{"formula": "zinc-blende cadmium oxide", "case": "(110) face, 14.6 Å slab", "xc": "DFT (PBE)", "surface energy [J/m²]": 0.69, "measured": "CdO (Fm-3m): mean surface energy = 0.5 J/m² (rough surface enthalpy from heat of dissolution of powder, heat of solution calorimetry)"}
{"formula": "TaWN2", "sg": "Pmm2", "case": "substitutional Cl on the N site (Cl_N) (next to 4 Ta and 2 W), sublattice concentration 1/16", "xc": "rSCAN", "remark": "doubtful: it includes the strain energy of another functional's geometry", "substitution energy [eV]": 6.22}
{"formula": "PtPdNi2Ge4", "sg": "Pm", "xc": "DFT (PBE)", "remark": "doubtful: it includes the strain energy of another functional's geometry", "formation energy [eV per atom]": -0.36}
{"formula": "Pd2CoCuIn8", "sg": "P422", "xc": "PET-OMat-S (machine-learned potential)", "bulk modulus [GPa]": 68}
{"formula": "TaSnTe4", "sg": "P2/m", "case": "sheet, 1L", "xc": "rVV10", "mean distance to the nearest neighbour [Å]": 2.862, "height between the outermost atoms [Å]": 3.553, "lattice constant a [Å]": 3.864, "lattice constant b [Å]": 7.471}
{"formula": "K3NaSe2O6", "sg": "P-3", "xc": "r2SCAN+D3(BJ)", "formation energy [eV per atom]": -1.66}
{"formula": "CaBr2 (calcium bromide)", "case": "(001) film, ~11 Å thick, outermost Ca replaced by Sr", "xc": "DFT-LDA", "ionization energy [eV]": 6.21}
{"formula": "ordered Sn1.5Ge0.5C", "sg": "P3m1", "case": "(11-20) face, 5.7 Å slab", "xc": "DFT (PBEsol)", "density of states within about 0.2 eV of the Fermi level [states/eV per atom]": 0.403}
{"formula": "HfSTe", "sg": "P3m1", "case": "Sb substituting for Te, 1 in 9", "xc": "PBE+D3(BJ)", "density of states within about 0.4 eV of the Fermi level [states/eV per atom]": 0.259}
{"formula": "alpha-SnO", "sg": "P4/nmm", "case": "sheet, 2 layers", "xc": "WC", "calculated band gap [eV]": 0.94, "measured": "SnO (P4/nmm): optical gap = 4.2 eV (nanostructure, 1 layer, electron energy-loss onset)"}
{"formula": "GeSiO4", "sg": "P21/c", "case": "(010) surface, 8.6 Å film", "xc": "DFT-LDA", "remark": "doubtful: it includes the strain energy of another functional's geometry", "surface energy [J/m²]": 1.46}
{"formula": "GaBP2", "sg": "P3m1", "xc": "PET-MAD-S 1.6 (machine-learned potential)", "remark": "without LO-TO splitting", "highest zone-center phonon [cm⁻¹]": 715}